Computed values

| Formula | Space group | System | lab value | Functional | Remark | Result |
|---|---|---|---|---|---|---|
| orthorhombic PbSrPI | Pmm2, No. 25 | - | - | rVV10 | doubtful: the gap is so narrow that the bands may be crossed or inverted | theoretical Eg^dir 1.021 eV |
| rhombohedral P2Se3 | R-3m, No. 166 | - | - | r²SCAN+rVV10 | without LO-TO splitting | highest-frequency Γ mode without LO–TO splitting 367 cm⁻¹ |
| rhombohedral Sn2Co3 | R-3m, No. 166 | under biaxial strain of +1.5% in the (0001) plane | - | PBE | doubtful | V/N 16.0 Å³/atom |
| rhombohedral LaRuBi2O6 | R3, No. 146 | - | - | MACE-MPA-0 (machine-learned potential) | - | polycrystalline shear modulus in the Voigt-Reuss-Hill approximation 17.03 GPa; aggregate Young's modulus Y (VRH) 48.08 GPa; C11 121.2 GPa; C12 100.4 GPa; C13 68.67 GPa; C33 108.8 GPa |
| rhombohedral NbSc2PbO6 | R32, No. 155 | - | - | PBE | - | V/N 13.3 Å³/atom |
| HgGeTe2 | - | 2D form | - | LDA | doubtful | WF 5.15 eV |
| NiSe | P42/mmc | -1.5% uniaxial strain along [001] | - | r2SCAN | doubtful | lowest zone-centre optic mode frequency (negative when imaginary) 129.6 cm⁻¹ |
| WTe2 | - | 2D form, both in-plane lattice constants changed by +1.5% | - | Stillinger-Weber (force field) | - | strain energy Es 5.207 meV per atom; average in-plane stress (tensile positive) 1.465 N/m |
| zinc-blende InP | F-43m, No. 216 | uniaxial strain ∥ [001]: +2.4% | unstrained InP (zinc blende (B3), F-43m): highest zone-centre phonon = 306.9 cm⁻¹ (confocal micro-Raman) | GFN1-xTB (tight binding) | without LO-TO splitting | highest-frequency Γ mode without LO–TO splitting 331 cm⁻¹ |
| tetragonal ZrCrN2 | P4/mmm, No. 123 | - | - | PBE | - | incompressibility 226 GPa |
| monoclinic MoTaSe4 | P2/m, No. 10 | - | - | LDA (VWN) | - | DOS near EF (about ±0.2 eV) 0.533 states/eV per atom |
| cubic Laves phase Pt2Ca | - | - | - | LDA | - | DOS near EF (about ±0.2 eV) 0.712 states/eV per atom |
| rhombohedral ScLaB2S6 | R-3, No. 148 | - | - | PBEsol | - | directional harmonic mean hole mass ⟨1/mh*⟩⁻¹ 0.658 m_e |
| monoclinic AlGaY6N8 | C2/m, No. 12 | - | - | r2SCAN | - | formation energy from the elements -1.55 eV per atom |
| TaNbC2 | C2/m | - | - | PBE | - | mass density 10.99 g/cc; ⟨dNN⟩ 2.234 Å; a 10.51 Å; b lattice parameter 3.168 Å; lattice constant c 5.491 Å; lattice parameter β (conventional cell) 100.0 deg |
| NbWO5 | Pmmm | - | - | WC | - | theoretical band gap 0.00 eV |
| 3C-GaP | - | - | - | GFN1-xTB (tight binding) | - | energy per atom referenced to the R-3m structure -150.8 meV per atom |
| tetragonal VHfS4 | I-4m2, No. 119 | at a pressure of 5 GPa | - | PBEsol | - | a 4.802 Å; lattice constant c 9.219 Å; mass density 5.587 g/cc; ⟨dNN⟩ 2.380 Å; mean V-site bond distance (CN = 6) 2.389 Å |
| HfSeTe | - | 2D form, both in-plane lattice constants changed by +1.2% | - | PET-OMAD-S (machine-learned potential) | without LO-TO splitting | highest-frequency Γ mode without LO–TO splitting 203 cm⁻¹ |
| triclinic Pt2FeCuF12 | P-1, No. 2 | - | - | AM05 | - | maximum local spin moment 3.903 Bohr magnetons |
| rock-salt CaO | Fm-3m, No. 225 | at a pressure of 8 GPa | CaO (rocksalt, Fm-3m) at ambient pressure: band gap = 6.9 eV | GW (G0W0@LDA) | - | theoretical band gap 6.14 eV |
| TaMoN2 | P4/mmm | on the lattice of TaNbN2 | - | PBEsol | doubtful | average band velocity magnitude at EF 5.489 10⁵ m/s |
| rhombohedral Nb2LiCsO6 | R3m, No. 160 | - | - | PBEsol | - | directional harmonic mean hole mass ⟨1/mh*⟩⁻¹ 1.846 m_e |
| cubic AlN | F-43m, No. 216 | - | band gap = 5.34 eV (zincblende) | GW (G0W0@PBEsol) | - | theoretical band gap 4.76 eV |